| Compound | Space group | Theory | Remark | Cell volume per atom [Å³/atom] | measured |
|---|---|---|---|---|---|
| ScGaP2O8 | P-4 | SevenNet-l3i5 (machine-learned potential) | - | 18 | - |
| double perovskite Cs2AgInBr6 | Fm-3m | RPBE | - | 37 | - |
| AlW2 | Fmmm | EAM (force field) | doubtful: it relaxed to a cell whose proportions differ from the given one's by over 8% | 17 | - |
| FeB-type HfSi | - | PBE | - | 17 | volume 16.97 Å³/atom (diffraction) |
| orthorhombic TiTaGe2Si2 | F222 | PBEsol | - | 15 | - |
| Ti2Sn2MoSe10 | C2 | rev-vdW-DF2 | - | 23 | - |
| monoclinic ordered Sn0.5Ge0.5Sb2Se4 | C2/m | rVV10 | - | 28 | - |
| In2Al3As5 | C2 | MACE-MPA-0 (machine-learned potential) | - | 26 | - |